PBEsol gives the (11-20) face of Ge₂SbAuTe₅ (space group P3m1) (film thickness 8.5 Å) an electronic density of states near the Fermi level (within about 0.2 eV) of 0.360 states/eV per atom.
PET-OMat-S (machine-learned potential) predicts that the (10-10) face of ZrOs₂ (space group P6₃/mmc) (film thickness 4.5 Å) has a γ_surf of 2.53 J/m².
r2SCAN gives a nanosheet of TaMo₃Se₅S₃ (remark: doubtful) a work function Φ of 5.65 eV.
LDA gives vulcanite copper monotelluride (space group Pmmn) (remark: doubtful: it includes the strain energy of another functional's geometry) a heat of formation of -0.04 eV/atom. Measurements on CuTe (Pmmn) find a formation enthalpy of -23.19 kJ/mol, or -0.1202 eV/atom (powder, 298 K, high-speed emf).
PET-OMat-S (machine-learned potential) gives a neutral zirconium antisite on the antimony site (3-fold site) in SrZrPd₂Sb₂ (space group R3m) (relative to the pure elements, supercell of 24 atoms) a formation enthalpy of 3.50 eV.
PBEsol gives Sc₂AlGaO₆ (space group Cm) a heat of formation of -3.08 eV/atom.
PBE gives a substitutional hafnium impurity at the tantalum site (site 2 of 2) in Ta₂Nb₄C₃ (space group Cm) (sublattice concentration 1/6) (remark: doubtful: it includes the strain energy of another functional's geometry) an energy of substitution of 0.07 eV.
PBE+D3(BJ) predicts that Nb2Br3Cl5 (space group P1) has an arithmetic mean of the Voigt and Reuss shear moduli of 8.20 GPa, a Young's modulus E in the Hill approximation of 20.99 GPa, a Γ-point frequency of the computational cell's topmost phonon branch of 368.7 cm⁻¹ and an energy relative to the composition-weighted average of NbCl₄ and NbBr₄ in their C2/m forms of 12.34 meV/atom.